Computed values

ZrAlTe3Cl (space group P-3m1); r2SCAN+D4; formation energy: -1.07 eV/atom
Y3Pt4 (space group R-3); MS2; formation energy: -1.13 eV/atom
Ir6Ge2B (space group P-62m); r²SCAN; formation energy: 0.05 eV/atom
Na2SrPbSnTeSe3 (space group R3m); r2SCAN+rVV10; formation energy: -1.13 eV/atom
ZnRh2Sr2 (space group P-3m1); r2SCAN+rVV10; formation energy: -0.27 eV/atom
SnGeN2 (space group I-42d); HSE06+D3; formation energy: 0.33 eV/atom
Th2GaSiSe2 (space group Immm); r²SCAN; formation energy: -1.31 eV/atom
NiSi3P4 (space group I-42m); r²SCAN; formation energy: -0.30 eV/atom
HfCl4 (space group P2/c); r2SCAN+rVV10; formation energy: -2.17 eV/atom; vs measured: formation enthalpy = -239 kcal/mol, or -2.073 eV/atom
FeGa3 (iron trigallide) (space group P42/mnm); r²SCAN; formation energy: -0.10 eV/atom; vs measured: formation enthalpy = -99.2 kJ/mol, or -0.257 eV/atom (powder, 298 K, direct synthesis calorimetry)
Cu6PdO8 (space group Immm); r²SCAN; formation energy: -0.68 eV/atom
Hf2BP (space group P63/mmc); r²SCAN; formation energy: -1.07 eV/atom